Compound & Space group & Case & Functional & Remark & Result & expt. \\
\hline
Nb5Si3 & I4/mcm & (101) surface & r2SCAN & - & surface energy 2.67 J/m^2 & - \\
InNa₂SbS₄ & R3̄m, no. 166 & - & r2SCANh & - & calculated band gap 1.79 eV & - \\
Mo3AlGe3Si2 & P1 & - & r2SCAN & - & cell volume per atom 14.4 Å³/atom & - \\
Si₂B₃O₆N & R32, no. 155 & - & r2SCAN & - & E_form -2.29 eV/atom & - \\
AgMg₂Li & Fm3̄m, no. 225 & - & r2SCAN & - & ρ(300 K) for 8 nm × 8 nm wire from r2SCAN 15.6 micro-ohm cm & - \\
Sn₃La₄GeO₁₄ & R3̄m, no. 166 & wavelength: 193, thickness: 1200, diameter: 40, bias: 3, gap: HSE06, bands: semilocal & a photodiode's simulation (drift-diffusion, with HSE06's gap and AMSET on r2SCAN's bands) & - & photodiode 3 dB bandwidth 10.93 GHz; quantum efficiency under 193 nm illumination 100 %; product of 3 dB bandwidth and QE 10.93 GHz; saturation current density J_sat 2003.8 A/cm² & - \\
TlNbI3Br2Cl & Cc & (110) surface & r2SCAN+rVV10 & may be polar & surface energy 0.19 J/m^2 & - \\
Sn₁₂AgPd₁₁Mg₉Li₁₅ & P3m1, no. 156 & - & PBEsol & - & cell volume per atom 16.5 Å³/atom & - \\
monoclinic In₂Ge₂O₇ & - & - & HSE06 & - & cell volume per atom 13.0 Å³/atom & volume 12.73 Å³/atom (300 K, diffraction) \\
CuLuO₂ & R3̄m, no. 166 & temperature: 300 & Boltzmann equation in r2SCAN & - & r²SCAN-calculated mean κph at room temperature 20.3 W/m·K; minimum over directions of the lattice thermal conductivity κl at room temperature from r2SCAN Boltzmann transport 19.47 W/m·K; max-to-min anisotropy ratio of the phonon thermal conductivity at room temperature from r²SCAN BTE calculations 1.13; average phonon linewidth-to-frequency ratio at room temperature from the Boltzmann transport equation with r2SCAN 1.52 %; fraction of the phonon thermal conductivity carried by interband tunneling at room temperature (r2SCAN BTE) 0.46 % & - \\
Pd₆PH₂ & Pmma, no. 51 & spin-orbit: if heavy & linear response in r2SCAN & - & EPC constant λ 0.71 & - \\
BaCa6Pd3O12 & C2 & (010) surface & r2SCAN & - & surface energy 1.06 J/m^2 & - \\
Re₂BaO₈ & P3̄, no. 147 & - & r2SCAN & - & K0 9 GPa & - \\
Cu4ZnS5 & P3m1 & - & r2SCAN & - & shear modulus of elasticity 27 GPa; Young's modulus of elasticity 73 GPa & - \\
AgBi4Te2 & P-3m1 & - & r2SCAN+rVV10 & - & shear modulus of elasticity 18 GPa; Young's modulus of elasticity 48 GPa & - \\
Ga₁₂NiO₁₉ & R3̄, no. 148 & - & r2SCAN & the magnetic order is undecided & net magnetic moment μ 0.06 μB per atom & - \\
SnCsCl₃ & I23, no. 197 & - & r2SCAN+rVV10 & - & calculated band gap 1.47 eV & SnCsCl3 (phase not stated): band gap 2.8 eV \\
Nb₂Bi₄CaO₁₁Te & Pmc2₁, no. 26 & gap: HSE06, wavelength: 248, period: 100, width: 30, height: 150 & Meep, on r2SCAN with the gap of HSE06 & - & wire-grid polarisation extinction ratio for 248 nm light 48.5 dB; WGP transmittance at 248 nm 39 % & - \\
Ga₂Ca₅O₃N₂ & I4/mmm, no. 139 & - & r2SCAN & - & E_form -2.03 eV/atom & - \\
TaO2 & C2/m & - & r2SCAN+rVV10 & - & ωp,max 3.30 eV; ratio of the largest to the intermediate principal plasma frequency 1.5 & - \\
Tm₂Ho₃S₆ & C2/m, no. 12 & - & r2SCAN & - & D_calc 7.07 g cm⁻³; decomposition energy (negative if stable) 4 meV atom⁻¹; density of states at the Fermi level 0.35 per eV per atom & - \\
Zn₃Co & P6̄m2, no. 187 & - & r2SCAN & the magnetic order is undecided & largest atomic magnetic moment 1.61 Bohr magnetons; μ_0M_s 0.00 T; Fermi-level spin polarization magnitude 0.00 %; energy of the lowest non-ferromagnetic order relative to the ferromagnetic state -1 meV per magnetic atom & - \\
W₇Ti₂La₄O₂₇ & P321, no. 150 & - & r2SCAN & - & shear modulus of elasticity 103 GPa; Young's modulus of elasticity 268 GPa & - \\
SnMgAg₂S₄ & I4̄2m, no. 121 & bands: hse06, direction: fastest, kelvin: 300, field: 100, length: 50, deformation: 0.855 & ensemble Monte Carlo (on r2SCAN's valleys corrected by HSE06, with an input set by hand) & with an input chosen by hand & peak drift velocity vp of electrons 1.67 10⁷ cm/s; applied field needed to bring electrons to 90% of their highest drift velocity 46 kV/cm; electric field at peak electron drift velocity 65 kV/cm; electron drift velocity reduction from E_peak to 2E_peak 24 %; electron drift velocity under an applied field of 100 kV/cm 1.46 10⁷ cm/s; mean electron energy ⟨E⟩ (F = 100 kV/cm) 0.445 eV & - \\